Within revPBE+D3, chalcopyrite zinc silicon arsenide is found to have a unit-cell parameter a of 5.562 Å and a unit-cell parameter c of 10.822 Å. In experiments on it, a = 5.61, c = 10.88 Å.
Within HSEsol, bertrandite Be4Si2O7(OH)2 is found to have a unit-cell parameter a of 8.661 Å, a length of lattice vector b of 15.134 Å and a unit-cell parameter c of 4.540 Å. As measured, it has a = 8.713, b = 15.268, c = 4.568 Å (diffraction, on the paper's own axes).